First-principles data

BEEF-vdW gives substitutional Mo on the Ga site (site 2 of 2) in CaGa₄O₇ (space group C2/c, #15) (1 of 16 replaced) (remark: doubtful: it includes the strain energy of another functional's geometry) a substitution energy of 3.0 eV.
HSE06 gives Pt₄BiSb₃As₄ (space group R3, #146) a density of states within about 0.4 eV of the Fermi level of 0.081 states/eV per atom.
PET-OMAD-S (machine-learned potential) predicts that NbV₅W₄ (space group P4/mmm, #123) has a volume of 14 Å³/atom.
PBEsol gives Mo5Pt4 (space group I4/mmm) an elastic constant C33 of 397.5 GPa, an elastic constant C44 of 180.1 GPa, a Poisson's ratio (Hill average) of 0.313, a longitudinal speed of sound in a polycrystal of 5.408 km/s, a transverse speed of sound in a polycrystal of 2.820 km/s and an elastic Debye temperature of 380.6 K.
HISS gives BaAg₂SiSe₂Te₂ (110) (space group Fmm2, #42) (slab thickness = 3.6 Å) a calculated band gap of 2.7 eV.
LDA predicts that a neutral Al vacancy in TaPtAl (space group F4̄3m, #216) (24-site supercell) (remark: doubtful) has a net spin moment of the cell of 0.043 μB and a largest spin moment on one atom of 0.007 μB.
HISS+SOC gives the (100) surface of TaRh2Zn (space group I4/mmm) (6.1 Å film) a calculated band gap of 0.0 eV.
HSE06 gives the (100) surface of HgZn4STe4 (space group Imm2) (8.5 Å film) an ionization energy of 5.9 eV.
r²SCAN+SOC predicts that a neutral H interstitial in Mg₈LaZn₄ (space group I4/mmm, #139) (52-atom simulation cell, with respect to the elemental phases) (remark: doubtful: it includes the strain energy of another functional's geometry) has a formation energy of -0.3 eV.
HSE06 predicts that substitutional Si on the Ga site in GaBPAs (space group R3m, #160) (ε_biaxial = -1.2%, strain plane (0001) in the ordered-cell basis, doping level 1/7) has a calculated widest gap near the Fermi level of 1.157 eV and a calculated gap between filled and empty levels of 0.000 eV.
r²SCAN+SOC gives substitutional B on the C site (next to 2 Ge and 2 Si) in Ge₃Si₇C₂ (space group Cm, #8) (1 of 6 replaced) (remark: doubtful: it includes the strain energy of another functional's geometry) a substitution energy of -0.5 eV.
HSE06 predicts that a (001) surface slab of RbNaMgO₂ (~9 Å thick, indexed on the ordered crystal's axes, outermost Rb replaced by Tl) has an electron affinity of 1.6 eV.
PET-OMat-S (machine-learned potential) gives BaCaZnP₂ (space group Cmc2₁, #36) a formation energy of -1.0 eV/atom.
HSE06 predicts that HfVO₄ (space group Pmmm, #47) has a largest spin moment on one atom of 0.939 μB.
r2SCAN predicts that substitutional Hf on the Ta site in Ta₂CoAl₃ (space group R3̄m, #166) (1 of 8 replaced) has a density of states within about 0.4 eV of the Fermi level of 0.718 states/eV per atom.
HSE06 predicts that Ni₅Ge (space group Cmme, #67) (remark: doubtful: it includes the strain energy of another functional's geometry) has a formation energy of -0.2 eV/atom.
PBEsol predicts that Heusler TiCo₂Al (space group Fm3̄m, #225) has a density of states within about 0.4 eV of the Fermi level of 0.589 states/eV per atom, a spin polarisation near the Fermi level of 36.13 %, a largest spin moment on one atom of 0.547 μB, a magnetocrystalline anisotropy (positive for an easy axis) of 0.000 meV/atom, a magnetocrystalline anisotropy per volume (positive for an easy axis) of 0.000 MJ/m³ and an orbital moment of the most magnetic element of 0.013 μB. In experiments on it, the ordered moment is 0.35 μB (for Co).
PBEsol predicts that substitutional Co on the Pt site in MgCu2-type CePt₂ (1 of 16 replaced) has a lattice constant a of 7.608 Å, a mean distance from the doped site to its 6 nearest neighbours of 2.615 Å and a change in volume per atom of -1.438 %.
HSE06 gives a neutral W vacancy in WCr₂PtN (space group P4/mmm, #123) (40-site supercell) a net spin moment of the cell of 1.232 μB and a largest spin moment on one atom of 2.778 μB.
SOGGA gives substitutional Bi on the Sn site in Sn₂GeTe₄ (space group P1̄, #2) (1 of 10 replaced) a density of states within about 0.4 eV of the Fermi level of 0.397 states/eV per atom.
r2SCAN gives Mg₃ZnAl₃Ge₂ (space group P6̄2m, #189) a volume of 18 Å³/atom.
optB88-vdW predicts that the (110) surface of Sc4PdGa3 (space group P4/mmm) (11.7 Å film) has a density of states within about 0.2 eV of the Fermi level of 0.758 states/eV per atom.
r2SCAN predicts that MoIr₃Al₂ (110) (space group P4/mmm, #123) (slab thickness = 10.2 Å) has a mean distance to the nearest neighbour of 2.541 Å, a distance between the film's outermost nuclei of 8.611 Å and a shortest distance between two atoms of 2.430 Å.
r²SCAN+rVV10 predicts that SrAg₂GeSi (100) (space group I4mm, #107) (slab thickness = 8.7 Å) has a density of states within about 0.2 eV of the Fermi level of 0.340 states/eV per atom.